Calculated properties

PET-OMat-S (machine-learned potential) predicts that monoclinic Co₅Ni₂ in C2/m has a shear modulus (Hill average) of 94.85 GPa, a Young's modulus (Hill average) of 240.2 GPa, a Poisson's ratio (Hill average) of 0.266, a longitudinal speed of sound in a polycrystal of 5.738 km/s, a transverse speed of sound in a polycrystal of 3.239 km/s and an elastic Debye temperature of 485.1 K.

HSEsol predicts that a Cr-on-Mo substitution (Cr_Mo) (site 1 of 2) in δ-MoN in P6₃mc (sublattice concentration 1/16) has a density of states within about 0.4 eV of the Fermi level of 0.267 states/eV per atom.

r²SCAN predicts that a neutral Sb vacancy (V_Sb) (site 5 of 7) in trigonal In₂Al₆AsSb₇ in P3m1 (48-atom host supercell, chemical potentials taken from the elemental phases) has a formation energy of 4.0 eV.

HSE predicts that rhombohedral RuCo₂PtAl₄ in R-3m (remark: doubtful: it includes the strain energy of another functional's geometry) has a formation energy of -0.8 eV per atom.

r2SCAN+D3(BJ) gives orthorhombic SiSe2 in Ibam a volume of 28 Å³ per atom. In the lab, it shows a volume of 28.28 Å³/atom (diffraction).

HSEsol gives the (10-10) surface of ScV2B6 in P6/mmm (13.6 Å film) (remark: doubtful: it includes the strain energy of another functional's geometry) a surface energy of 4.4 J/m².

LDA predicts that a neutral Sn-on-Ga antisite in Mg3GaSn4 in Pmmm (32-atom cell) has a density of states within about 0.4 eV of the Fermi level of 0.436 states/eV per atom.

HSE gives tetragonal ZrTaNb₂ in P4/mmm a density of states within about 0.4 eV of the Fermi level of 1.209 states/eV per atom.

HISS gives the (001) surface of FeIr2Ni8 in C2/m (10.9 Å film) a largest spin moment on one atom of 3.317 μB.

rev-vdW-DF2 predicts that a neutral Y vacancy (V_Y) in hexagonal YAuSi in P6₃/mmc (24-atom host supercell, chemical potentials taken from the elemental phases) (remark: doubtful: it includes the strain energy of another functional's geometry) has a formation energy of 4.3 eV.

r²SCAN gives orthorhombic Zr₂O in Pnnm a lattice constant a of 5.166 Å, a lattice constant b of 5.738 Å, a lattice constant c of 3.215 Å, a density of 6.915 g/cm³, a mean distance to the nearest neighbour of 2.289 Å and a shortest distance between two atoms of 2.289 Å.

rev-vdW-DF2 gives a W-on-Ti substitution (W_Ti) in tetragonal CrTi₂Ge₂ in P4/mbm (sublattice concentration 1/12) a density of states within about 0.4 eV of the Fermi level of 0.657 states/eV per atom.

GGA-PBEsol predicts that monoclinic Lu₂Sc₂HfN₄ in Cm has a volume of 13 Å³ per atom.

LDA predicts that monoclinic Ca₅ZnO₆ in C2/m has a hole mass (harmonic mean over directions) of 1.044 m_e.

GGA-PBEsol gives Ta3In2Se6 in R32 a formation energy of -0.7 eV per atom.

LDA predicts that the (010) surface of Y6Bi5Te in C2/m (6.6 Å film) has a work function of 3.7 eV.

r2SCAN+D3(BJ) gives monoclinic InSb₃STe₅ in Cm a mean spacing of the layers of 10.12 Å.

GGA-PBEsol predicts that the (1 0 0) face of baryte (BaSO₄) (8.8 Å thick layer) has a surface energy of 0.6 J/m².

LDA predicts that trigonal Ni₂AgAl₃(11-20) in P3m1 (5.6 Å thick layer) (remark: doubtful) has a density of states within about 0.2 eV of the Fermi level of 0.707 states/eV per atom.

GGA-PBEsol gives tetragonal Sc₃AuIn₂ in P4/mmm a lowest optical phonon at the zone centre (negative if imaginary) of 60.76 cm⁻¹.

r²SCAN predicts that a Zn-on-Pd substitution (Zn_Pd) in tetragonal RhCoPd₂As₂ in P-4m2 (sublattice concentration 1/8) has a lattice constant a of 3.817 Å, a lattice constant c of 6.068 Å, a mean distance from the doped site to its nearest neighbour of 2.469 Å and a change in volume per atom of 0.516 %.

rev-vdW-DF2 predicts that orthorhombic YPtAg(0 1 0) in Cmcm (14.3 Å thick layer) has a calculated band gap of 0.0 eV.

HSE gives orthorhombic V₆CrOs₄Ru in Imm2 a formation energy of -0.3 eV per atom.

r2SCAN+D3(BJ) gives monoclinic Hf₂Zr₂VS₁₀ in C2/m a lattice constant a of 21.91 Å, a lattice constant b of 3.616 Å and a lattice constant c of 8.485 Å.